SrPbTi$_2$O$_6$ in Pmm2
functional: DFT-PBEsol
bulk modulus: 123 GPa

In$_4$N$_2$PSb in P3m1, under biaxial strain of -3% in the (0001) plane
functional: GAM
mean in-plane stress, positive in tension: -2.940 GPa

WAlS$_4$ in Cmmm
functional: DFT-PBEsol
density of states within about 0.2 eV of the Fermi level: 0.599 states/eV per atom

Fe$_7$Al$_2$ in P$\bar{3}$m1
functional: HSE03
calculated band gap: 0.0 eV

ZnGa2SiN4 in I-42m
functional: DFT-HSE06
calculated band gap: 4.0 eV

Cd5SSe4 in I-4
functional: PET-OMat-S (machine-learned potential)
elastic constant C44: 22.27 GPa
Poisson's ratio (Hill average): 0.347
longitudinal speed of sound in a polycrystal: 3.576 km/s
transverse speed of sound in a polycrystal: 1.731 km/s
elastic Debye temperature: 188.3 K

Zr$_2$C in R$\bar{3}$m
functional: DFT-PBEsol
elastic Debye temperature: 431.4 K

Bi$_2$H$_2$ClI$_3$ in P3m1
functional: HSE06+D3
density: 6.516 g/cm³
mean distance to the nearest neighbour: 2.719 Å
lattice constant a: 4.009 Å
lattice constant c: 15.31 Å
mean distance from the Bi site to its 3 nearest neighbours: 2.315 Å

Ti2Sn3C5 in R3m
functional: SCAN+rVV10
remark: doubtful: it includes the strain energy of another functional's geometry
energy of formation: 0.3 eV per atom

Pd$_3$In in Pm$\bar{3}$m, uniaxial strain ∥ [110]: -1.6%
functional: DFT-r2SCAN
density: 11.31 g/cm³
mean distance to the nearest neighbour: 2.782 Å
shortest distance from Pd to its first shell of neighbours: 2.782 Å
longest distance from Pd to its first shell of neighbours: 2.837 Å
mean transverse strain: 0.627 %

Si3GeO8 in P1
functional: HSE06+BSE
binding energy of the lowest direct exciton: 1.632 eV
energy of the lowest bright exciton: 5.734 eV
refractive index at 589 nm with excitons: 1.563

ZrCo$_3$B in Pm$\bar{3}$m
functional: DFT-PBEsol
lowest optical phonon at the zone centre (negative if imaginary): 125.2 cm⁻¹

In2Al4P5As in P3m1
functional: PET-OMAD-S (machine-learned potential)
shear modulus (Hill average): 35.77 GPa
Young's modulus (Hill average): 92.33 GPa
elastic constant C11: 127.7 GPa
elastic constant C12: 49.87 GPa
elastic constant C13: 41.39 GPa
elastic constant C33: 140.9 GPa

CuInTe$_2$ in I$\bar{4}$2d
functional: DFT-PBEsol
volume: 30 Å³ per atom
measured: volume = 29.33 Å³/atom (diffraction)

Ga$_5$Al$_2$PAs$_6$ in R3m
functional: HISS+SOC
volume: 22 Å³ per atom

brownmillerite Sr2In2O5 in Ima2, +1.2% biaxial strain in the (100) plane
functional: DFT-r2SCAN
energy relative to the unstrained cell: 2.277 meV/atom
mean in-plane stress, positive in tension: 1.933 GPa

Y$_2$CN$_2$O$_2$ in P$\bar{3}$m1, +6.75% shear deformation between [11$\bar{2}$0] and [1$\bar{1}$00]
functional: DFT-r2SCAN
energy relative to the unstrained cell: 9.722 meV/atom
shear stress: 3.289 GPa

Lu$_2$NiZn in Amm2
functional: DFT-HSE06
volume: 21 Å³ per atom

CaNi$_2$As$_2$ in I4/mmm
functional: MS-B86bl
density of states within about 0.2 eV of the Fermi level: 0.486 states/eV per atom

HfZrSnSe$_6$ in R3
functional: BEEF-vdW
calculated band gap: 0.2 eV

Ti$_4$ZnInC$_2$ in P$\bar{6}$m2
functional: SCAN
density of states within about 0.2 eV of the Fermi level: 0.542 states/eV per atom

Y$_2$IrSi in Amm2, uniaxial strain ∥ [001]: -2%
functional: PET-OMat-S (machine-learned potential)
lowest optical phonon at the zone centre (negative if imaginary): 92.29 cm⁻¹

MgZn$_4$Se$_4$Te in Imm2
functional: DFT-r2SCAN
mean electron mass: 0.14 electron masses

K$_2$CaIBr$_3$ in Cm
functional: DFT-r2SCAN
mean distance from Br to its nearest neighbour: 2.904 Å
mean distance from I to its nearest neighbour: 3.110 Å

Sr$_3$PN in Cm
functional: DFT-r2SCAN
volume: 28 Å³ per atom

Y$_2$AgAuTe in P$\bar{6}$m2, pressurized to 1.5 GPa
functional: TM
density of states within about 0.2 eV of the Fermi level: 1.027 states/eV per atom

AgAlS2 in P3m1, -3% biaxial strain in the (0001) plane
functional: WC
volume: 17 Å³ per atom
measured: unstrained AgAlS2 (P3m1): volume = 18.14 Å³/atom (diffraction)

In$_2$TeS$_4$ in C2/m, under biaxial strain of -0.75% in the (001) plane
functional: PBEsol+D3(BJ)
remark: doubtful: it relaxed to a cell whose proportions differ from the given one's by over 8%
energy relative to the unstrained cell: 0.545 meV/atom
mean in-plane stress, positive in tension: -0.471 GPa

GeSi$_3$ in R3m, under biaxial strain of +0.8% in the (0001) plane
functional: DFT-HSE06
calculated smallest direct gap: 1.654 eV

Nb$_3$Ni in Pm$\bar{3}$n
functional: PET-OMat-S (machine-learned potential)
shear modulus (Hill average): 74.73 GPa
Young's modulus (Hill average): 196.2 GPa
elastic constant C11: 333.7 GPa
elastic constant C12: 95.38 GPa
elastic constant C44: 54.18 GPa
Poisson's ratio (Hill average): 0.313

La$_3$NAs$_2$ in Immm
functional: DFT-r2SCAN
volume: 26 Å³ per atom

ScHf$_2$Rh$_3$ in P4/mmm
functional: DFT-HSE06
calculated band gap: 0.0 eV